With DFT-PBEsol, we obtain for Li substituting for Ag in CoAgAl (P3m1) (1 in 9) an a-axis length of 2.749 Å, a unit cell dimension c of 6.295 Å, an average distance from the dopant site to its 12 nearest neighbors of 2.769 Å and a change in average atomic volume of -0.757 %.

With DFT (LDA), we obtain for rock-salt lead monoselenide(110) surface (film 13.1 angstroms in thickness) a computed bandgap of 0.67 eV. In the lab, bulk PbSe (Fm-3m) shows a band gap of 0.27 eV (powder, diffuse reflectance).